When Cu_Ge in CaIrO3-type MgGeO3 (1 in every 6 substituted) is calculated with GGA-PBEsol, the calculated maximum bandgap in the neighbourhood of the Fermi energy is 1.940 eV and the calculated electronic gap between occupied and empty levels is 0.000 eV. In the lab, undoped MgGeO3 (Pbca) shows an optical gap of 5.68 eV (polycrystal, 295 K, diffuse reflectance).
When Ba_Sr in SrGeP2 (space group No. 122) (1 in every 8 substituted) is calculated with PBE0, the calculated maximum bandgap in the neighbourhood of the Fermi energy is 2.000 eV and the calculated electronic gap between occupied and empty levels is 2.000 eV.
We ran HSE on montebrasite (LiHAlPO5) and found that its calculated maximum bandgap in the neighbourhood of the Fermi energy is 7.931 eV and its calculated electronic gap between occupied and empty levels is 7.931 eV.
When Ag_Ta in trirutile-type Ta2NiO6 (25% Ag doping) is calculated with WC (remark: doubtful: the moment doesn't fit the electron count, so bands are partly filled on this k-mesh), the calculated maximum bandgap in the neighbourhood of the Fermi energy is 1.349 eV and the calculated electronic gap between occupied and empty levels is 0.000 eV.
We ran GGA-PBEsol on neutral Fr_i in AgFrS (space group No. 63) (24-site supercell) and found that its calculated maximum bandgap in the neighbourhood of the Fermi energy is 1.499 eV and its calculated electronic gap between occupied and empty levels is 0.000 eV.
When Te_Cd in zinc-blende CdS (space group No. 216) (1 in every 16 substituted) is calculated with PBEsol+D3(BJ) (remark: doubtful), the calculated maximum bandgap in the neighbourhood of the Fermi energy is 0.636 eV. In experiments on undoped CdS (sphalerite, F-43m), the band gap is 2.42 eV (298 K).
When ordered Cd0.125Hg0.125Zn0.75Se (space group No. 111) is calculated with vdW-DF-cx, the calculated maximum bandgap in the neighbourhood of the Fermi energy is 0.956 eV and the calculated electronic gap between occupied and empty levels is 0.956 eV.
When neutral Vac_Ca in CaB12Sn (space group No. 225) (56-site supercell) is calculated with r²SCAN, the calculated maximum bandgap in the neighbourhood of the Fermi energy is 0.245 eV and the calculated electronic gap between occupied and empty levels is 0.000 eV.
When Se substituting for O in Li2CuO2 (space group C2/m) (1 in 12) is calculated with r2SCAN0 (remark: doubtful), the calculated maximum bandgap in the neighbourhood of the Fermi energy is 3.381 eV.
We ran HSE on RuTiO3 (space group No. 148) and found that its calculated maximum bandgap in the neighbourhood of the Fermi energy is 1.607 eV and its calculated electronic gap between occupied and empty levels is 1.607 eV.
When Fe_Mn in Mn2SCl2 (space group No. 12) (1 in every 12 substituted) is calculated with DD-r2SCANH, the calculated maximum bandgap in the neighbourhood of the Fermi energy is 3.639 eV, the calculated electronic gap between occupied and empty levels is 3.639 eV, the total magnetic moment per cell is 1 Bohr magnetons and the highest spin moment of any atom is 4.553 Bohr magnetons.
We ran HSE on Pb_Au in AuAgRb2H6 (space group No. 139) (1 in every 4 substituted) (remark: doubtful) and found that its calculated maximum bandgap in the neighbourhood of the Fermi energy is 0.570 eV.
We ran GW (G0W0 from r2SCAN) on Ge (remark: doubtful: the k-points may have missed a band edge, or a crossing of bands) and found that its calculated maximum bandgap in the neighbourhood of the Fermi energy is 1.028 eV and its calculated electronic gap between occupied and empty levels is 1.028 eV.
We ran HSE03 on Cd_Hg in GaHg2CuSe4 (space group No. 121) (1 in every 8 substituted) and found that its calculated maximum bandgap in the neighbourhood of the Fermi energy is 0.404 eV and its calculated electronic gap between occupied and empty levels is 0.404 eV.
When neutral Vac_Zn (next to 3 S and 1 Se) in Zn2CdS2Se (space group No. 160) (24-site supercell) is calculated with GGA-PBEsol, the calculated maximum bandgap in the neighbourhood of the Fermi energy is 1.190 eV and the calculated electronic gap between occupied and empty levels is 0.000 eV.
We ran HLE17 on neutral Vac_H in KPO2H2 (space group No. 15) (24-site supercell) and found that its calculated maximum bandgap in the neighbourhood of the Fermi energy is 2.721 eV and its calculated electronic gap between occupied and empty levels is 2.721 eV.
We ran SCAN on HgCd2SeTe2 (space group No. 36) and found that its calculated maximum bandgap in the neighbourhood of the Fermi energy is 0.341 eV and its calculated electronic gap between occupied and empty levels is 0.341 eV.
We ran GGA-PBEsol on Al_Si in Cu2SiO3 (space group No. 36) (1 in every 6 substituted) and found that its calculated maximum bandgap in the neighbourhood of the Fermi energy is 1.437 eV and its calculated electronic gap between occupied and empty levels is 0.000 eV.
We ran HSE on MnP4 (space group No. 9) and found that its calculated maximum bandgap in the neighbourhood of the Fermi energy is 1.741 eV and its calculated electronic gap between occupied and empty levels is 1.741 eV. In experiments on MnP4 (monoclinic 8-layer (8L), C2/c), the band gap is 0.28 eV (single crystal, thermal gap, twice the resistivity activation energy, resistivity vs temperature).
When a neutral O vacancy (next to 1 Cr and 2 Pd) in a sheet of CrPd2O6 (27-atom cell) is calculated with TASK (remark: doubtful: the run may have ended in a false, metastable or unconverged electronic or spin state), the calculated maximum bandgap in the neighbourhood of the Fermi energy is 0.288 eV and the calculated electronic gap between occupied and empty levels is 0.039 eV.
We ran r²SCAN on Na_Li (next to 4 Li and 4 Si) in MgLi2Si (space group No. 216) (1 in every 32 substituted) and found that its calculated maximum bandgap in the neighbourhood of the Fermi energy is 0.291 eV and its calculated electronic gap between occupied and empty levels is 0.291 eV.
We ran HSEsol on Cs2AsBr5 (space group No. 107) and found that its calculated maximum bandgap in the neighbourhood of the Fermi energy is 3.464 eV and its calculated electronic gap between occupied and empty levels is 3.464 eV.
We ran r²SCAN on As_Te (2-fold site) in a sheet of GeTe (1 in every 16 substituted) and found that its calculated maximum bandgap in the neighbourhood of the Fermi energy is 1.034 eV and its calculated electronic gap between occupied and empty levels is 0.000 eV.
When P_S in In2CuAsS2 (space group No. 119) (1 in every 10 substituted) is calculated with HSE, the calculated maximum bandgap in the neighbourhood of the Fermi energy is 0.612 eV and the calculated electronic gap between occupied and empty levels is 0.000 eV.
When AgSrBaSb (space group No. 216) is calculated with B3LYP, the calculated maximum bandgap in the neighbourhood of the Fermi energy is 1.057 eV and the calculated electronic gap between occupied and empty levels is 1.057 eV.
We ran HSE on SnCdNa2Cl6 (space group No. 146) and found that its calculated maximum bandgap in the neighbourhood of the Fermi energy is 3.734 eV and its calculated electronic gap between occupied and empty levels is 3.734 eV.
We ran DD-RSH-CAM on ordered Mg0.5Zn0.5Se (space group No. 122) and found that its calculated maximum bandgap in the neighbourhood of the Fermi energy is 3.517 eV and its calculated electronic gap between occupied and empty levels is 3.517 eV.
We ran HSE on Ba_La (7-fold site) in BiLa3O7 (space group No. 63) (1 in every 12 substituted) and found that its calculated maximum bandgap in the neighbourhood of the Fermi energy is 1.813 eV, its calculated electronic gap between occupied and empty levels is 1.813 eV, its total magnetic moment per cell is 1 Bohr magnetons and its highest spin moment of any atom is 0.854 Bohr magnetons.
We ran r²SCAN on Ta_Ge in chalcopyrite ZnGeAs2 (6.25% Ta doping) and found that its calculated maximum bandgap in the neighbourhood of the Fermi energy is 0.392 eV and its calculated electronic gap between occupied and empty levels is 0.392 eV. Measurements on undoped ZnGeAs2 (I-42d) find a band gap of 1.16 eV (thermal gap, extrapolated to 0 K, conductivity).
We ran GGA-PBEsol on a neutral Sn-on-Pb antisite in PbBi2SnO6 (space group R-3) (40-atom cell) and found that its calculated maximum bandgap in the neighbourhood of the Fermi energy is 1.078 eV and its calculated electronic gap between occupied and empty levels is 1.078 eV.
We ran r²SCAN on In_Zn (site 2 of 2) in ordered Cd0.4Zn0.6S (space group No. 5) (1 in every 9 substituted) and found that its calculated maximum bandgap in the neighbourhood of the Fermi energy is 1.800 eV and its calculated electronic gap between occupied and empty levels is 0.000 eV.
When neutral Vac_O (site 1 of 2) in ordered GeHf0.5Ti0.5O3 (space group No. 160) (40-site supercell) is calculated with optB86b-vdW, the calculated maximum bandgap in the neighbourhood of the Fermi energy is 1.022 eV and the calculated electronic gap between occupied and empty levels is 1.022 eV.